DFT results

When Ga4PAs2Sb (P3m1) is calculated with DFT (PBEsol), the bulk modulus is 66 GPa.

When Ge2SiN4 (Cc) is calculated with DFT-LDA, the calculated band gap is 2.64 eV.

We ran DFT-LDA on holmium antimonide (Fm-3m) and found that its density of states within about 0.2 eV of the Fermi level is 7.067 states/eV per atom, its mean Fermi velocity is 0.286 10⁵ m/s, its spin polarisation near the Fermi level is -97.90 % and its largest spin moment on one atom is 3.860 μB. Experimentally, HoSb (Fm-3m) has an ordered moment of 9.3 μB (for Ho).

We ran PW91 on Al4NiIr2Mn (Cmmm) (remark: doubtful: it includes the strain energy of another functional's geometry) and found that its formation energy is -0.70 eV per atom.

We ran DFT-LDA on GeSi2N4 (R3m) (under 5 GPa pressure) and found that its volume is 8.5 Å³ per atom.

We ran DFT (PBE) on a two-dimensional structure of TaWTe4 and found that its density of states within about 0.2 eV of the Fermi level is 0.298 states/eV per atom.

When PbGe3Se4 (Pm) (+3% biaxial strain in the (001) plane) is calculated with r2SCAN+rVV10, the electron effective mass is 0.32 electron masses.

We ran DFT (PBE) on In2CTe (R-3m) (under 0.5 GPa pressure) and found that its density of states within about 0.2 eV of the Fermi level is 0.341 states/eV per atom and its mean Fermi velocity is 7.924 10⁵ m/s.

When lead metastannate (Pca2_1) is calculated with DFT (PBEsol), the volume is 14.8 Å³ per atom. In the lab, PbSnO3 (Fd-3m) shows a volume of 15.39 Å³/atom (diffraction).

We ran r2SCAN meta-GGA on tetrataenite (NiFe) (biaxial ε∥ = +2%, (001) plane) and found that its magnetic moment is 1.76 μB per atom. As measured, unstrained NiFe (alloy, Fm-3m) has a saturation moment per atom of 1.64 μB (magnetic induction).

When AlGa2As3 (P3m1) (+3% (0001) biaxial strain, out-of-plane dimension fixed) is calculated with DFT (PBEsol) (remark: without LO-TO splitting), the highest zone-center phonon is 346 cm⁻¹.

We ran PET-OMat-S (machine-learned potential) on HfVO4 (Pc) (-2% biaxial strain in the (001) plane) and found that its energy relative to the unstrained cell is 9.701 meV/atom and its mean in-plane stress, positive in tension is -7.232 GPa.

We ran DFT (PBEsol) on ZnCdSeTe (P3m1) ([11-20] axis strained uniaxially by +1.6%) and found that its lattice constant a is 4.257 Å, its lattice constant c is 7.110 Å, its density is 5.654 g/cm³, its mean distance to the nearest neighbour is 2.583 Å, its shortest distance from Zn to its first shell of neighbours is 2.541 Å and its longest distance from Zn to its first shell of neighbours is 2.628 Å.

When KRb3Ni2O4 (Amm2) (+2.4% biaxial strain in the (001) plane, other dimensions held) is calculated with r2SCAN meta-GGA, the calculated band gap is 1.88 eV.

We ran DFT (PBEsol) on AlGaInP3 (P3m1) (in the unit cell of InGaAlAs3) and found that its shear modulus (Hill average) is 38.40 GPa, its Young's modulus (Hill average) is 89.69 GPa, its elastic constant C11 is 99.66 GPa, its elastic constant C12 is 19.61 GPa and its elastic constant C13 is 13.80 GPa.

When TeMoO6 (P2_1/m) is calculated with HSEsol, the calculated band gap is 0.00 eV.

When PdNi6AuIn4 (Pmm2) (-0.8% biaxial strain in the (001) plane) is calculated with DFT (PBE), the volume is 16.8 Å³ per atom.

We ran GFN1-xTB (tight binding) on In2AsP (P-4m2) ([001] axis strained uniaxially by +2%) (remark: without LO-TO splitting) and found that its highest zone-center phonon is 324 cm⁻¹.

We ran PW91 on cubic zirconium oxysulfide (biaxial ε∥ = +1.5%, (001) plane) and found that its electron effective mass is 0.96 electron masses.

We ran DFT (PBEsol) on Ag2BaO2 (P-3m1) and found that its formation energy is -0.94 eV per atom.

We ran DFT (PBEsol) on Mg2GeSiN4 (I-4) (at 2.5 GPa) and found that its calculated smallest direct gap is 3.528 eV.

When PdPtSi2 (Pmn2_1) is calculated with DFT (PBE), the volume is 15.3 Å³ per atom.

We ran DFT (PBEsol) on AlGaNAs (P3m1) (+2.4% [11-20] uniaxial strain, lateral dimensions fixed) and found that its mean distance to the nearest neighbour is 2.088 Å, its shortest distance from Ga to its first shell of neighbours is 1.974 Å and its longest distance from Ga to its first shell of neighbours is 1.974 Å.

We ran DFT (PBE) on LaZn2B (P6222) (on the lattice of LaPt2B) and found that its mean distance to the nearest neighbour is 2.357 Å and its mean distance from the Zn site to its 2 nearest neighbours is 2.114 Å.

We ran r2SCAN meta-GGA on a two-dimensional structure of ReMoSe4 (-0.8% in-plane uniaxial strain perpendicular to the shortest lattice vector) and found that its work function is 4.44 eV.

We ran DFT-LDA on Ni2PtTiSi4 (Pm) (under 10 GPa pressure) (remark: doubtful: the average over energy may be far from the value at the Fermi level itself, and can even change the other way) and found that its density of states within about 0.2 eV of the Fermi level is 0.537 states/eV per atom.

When FeBaO3 (Pm-3m) (strained +2.25% in shear between [001] and [110]) is calculated with DFT (PBE), the magnetic moment is 0.72 μB per atom. When unstrained FeBaO3 (cubic perovskite, Pm-3m) is measured, the saturation moment per atom is 0.7 μB (powder, in a saturating field, magnetisation).

When ZnCdO2 (P3m1) is calculated with HSE06 hybrid DFT, the calculated smallest direct gap is 1.435 eV.

We ran r2SCAN meta-GGA on TiHf3O8 (P-4m2) and found that its lattice constant a is 3.521 Å, its lattice constant c is 10.33 Å, its density is 9.227 g/cm³ and its mean distance to the nearest neighbour is 2.013 Å.

When TiAlSnLaO6 (F-43m) ([111] axis strained uniaxially by +2%) is calculated with DFT (PBE), the lattice constant a is 7.781 Å and the density is 6.043 g/cm³.

We ran LDA (VWN) on LuSbO3 (R-3) and found that its electron effective mass is 0.66 electron masses.

When Chevrel-phase PbMo6S8 (biaxial ε∥ = -1.5%, (0001) plane) is calculated with SevenNet-0 (machine-learned potential), the volume is 18.8 Å³ per atom. In experiments on unstrained PbMo6S8 (R-3), the volume is 18.63 Å³/atom (diffraction).